| Formula | Space group | Case | Theory | Average volume per atom [A^3/atom] | observed |
|---|---|---|---|---|---|
| MnTe | Cmc21 | - | r2SCAN meta-GGA | 31.5 | MnTe (P63/mmc): volume 26.62 Å³/atom (diffraction) |
| ZrAuGa2 | P4/mmm | at 1.5 GPa | DFT (PBEsol) | 16.9 | - |
| Pt2S4Se2Zr | Cm | - | SCAN+rVV10 | 21.5 | - |
| Ta5Pd2 | I4/mmm | - | r2SCAN+rVV10 | 16.9 | - |
| BaN2Si | Cmce | - | MACE-MPA-0 (machine-learned potential) | 15.7 | volume 15.09 Å³/atom (150 K, diffraction) |
| AlCaNi3Zn | P2/m | - | HSE06 hybrid DFT | 15.0 | - |
| F6RhZn | R-3 | +0.8% biaxial strain in the (0001) plane | DFT (PBEsol) | 12.4 | - |
| CaIInO6 | P312 | - | PET-MAD-S 1.6 (machine-learned potential) | 13.7 | - |
| Ba2O6Os | P-3m1 | - | DFT-LDA | 13.4 | - |
| Al2In2P3Sb | R3m | - | HSE06 hybrid DFT | 25.1 | - |
| chromium tetraboride | Immm | -1.6% biaxial strain in the (001) plane | r2SCAN+rVV10 | 7.1 | unstrained CrB4 (Immm): volume 7.45 Å³/atom (diffraction) |
| Bi2Ti4O11 | C2/m | - | DFT-LDA | 11.8 | volume 12.24 Å³/atom (diffraction) |
| HfLu2MgO6 | R-3 | - | r2SCAN meta-GGA | 12.4 | - |
| O3Sr2Zn | Immm | - | WC | 14.8 | - |
| copper aluminium ditelluride | I-42d | +3% biaxial strain in the (100) plane | HSE06 hybrid DFT | 28.4 | - |
| Pd3TiZn2 | P4/mmm | - | MACE-MPA-0 (machine-learned potential) | 15.0 | - |